First-principles data

MS1 gives Pb₅BeS₃Se₃ [P3m1, no. 156] (remark: doubtful: it includes the strain energy of another functional's geometry) a formation energy of -0.4 eV atom⁻¹.
PBEsol gives Ti₃IrNi₃Si₅ [R3m, no. 160] a formation energy of -0.5 eV atom⁻¹.
HSE06 gives PtGe₄S₂Te₃ [Cm, no. 8] (remark: doubtful: it includes the strain energy of another functional's geometry) a formation energy of 0.0 eV atom⁻¹.
As measured, PdCu (Pm-3m) has a formation enthalpy of -25.3 kJ/mol. WC gives PdCu [R3̄m, no. 166] (remark: doubtful: it includes the strain energy of another functional's geometry) a formation energy of -0.1 eV atom⁻¹.
MACE-MPA-0 (machine-learned potential) gives V8CrW3 [C2/m] a formation energy of 0.0 eV atom⁻¹.
r2SCAN predicts that RbCuCaS2 [Cmme] has a formation energy of -1.4 eV atom⁻¹.
PBEsol gives Zr₈Rh [I4/mmm, no. 139] a formation energy of -0.1 eV atom⁻¹.
vdW-DF2 gives SrPb₂Te₃ [P3̄m1, no. 164] a formation energy of -1.0 eV atom⁻¹.